Calculations on α-Zr2N2S (+2.4% biaxial strain in the (11-20) plane) with GGA-PBEsol yield a strain component in the direction normal to (11-20) of -1.936 %. With PBE+D2, we obtain for SnSi5 (space group P3m1, No. 156) (remark: doubtful: the gap is so narrow that the bands may be crossed or inverted) a calculated direct gap E_g,dir of 0.361 eV. With GGA-PBEsol, we obtain for Ga4PN3 (space group P-43m, No. 215) a calculated density of 5.479 g cm⁻³, an average nearest-neighbor distance of 2.032 Å, a cell length a of 4.742 Å and a mean distance d_avg of the 4 nearest atoms from the P site of 2.213 Å. Calculations on AlP (space group F-43m, No. 216) (on the lattice of AlAs) with PBE+D3(BJ) yield an isotropic shear modulus μ (Hill approximation) of 44.41 GPa, a polycrystalline Young's modulus (Hill) of 102.7 GPa, a C11 of 93.25 GPa, a C12 of 28.20 GPa and a C44 of 54.72 GPa. When Li2ZrTeO6 (R3) is measured, the optical gap is 4.06 eV (at an unstated temperature). With LDA, we obtain for Li2ZrTeO6 (space group R3) a calculated bandgap of 3.04 eV. With rev-vdW-DF2, we obtain for PdAsSe (space group Immm, No. 71) a D(E) averaged from about 0.2 eV below to about 0.2 eV above E_F of 0.603 states/eV per atom. With GGA-PBE, we obtain for 2H-SiGe a v_L (polycrystal) of 6.236 km/s, a shear sound speed (polycrystalline) of 3.823 km/s and a θ_D^el of 448.9 K. With LDA, we obtain for Hf3ZrN4 (space group Pm-3m, No. 221) (remark: doubtful: it includes the strain energy of another functional's geometry) a heat of formation of -2.40 eV/atom. With MACE-MPA-0 (machine-learned potential), we obtain for ScGa2AlO6 (space group P4/mmm, No. 123) a lowest q = 0 optical phonon frequency ν_opt (minus sign if imaginary) of -291.1 1/cm. With r²SCAN, we obtain for Nb6PtAu (space group Pm-3, No. 200) (-2.4% biaxial strain in the (001) plane) a calculated density of 11.66 g cm⁻³, an average nearest-neighbor distance of 2.602 Å, a shortest Pt–neighbor distance in the first coordination shell of 2.826 Å, a longest Pt bond length in the first coordination shell of 2.911 Å and a strain component in the direction normal to (001) of 1.462 %. With GGA-PBEsol, we obtain for Ni4N (space group Pm-3m, No. 221) (+1% biaxial strain in the (110) plane) a D(E) averaged from about 0.2 eV below to about 0.2 eV above E_F of 1.542 states/eV per atom, a near-E_F spin polarization of -47.69 %, a largest local magnetic moment (spin contribution) of 0.667 μ_B, an energy difference ΔE with respect to the unstrained lattice of 1.579 meV/atom and an average in-plane stress (tensile positive) of 2.922 GPa. Calculations on SnGeSi10 (space group Cm, No. 8) with AM05 yield a m_e* of 0.26 m_0.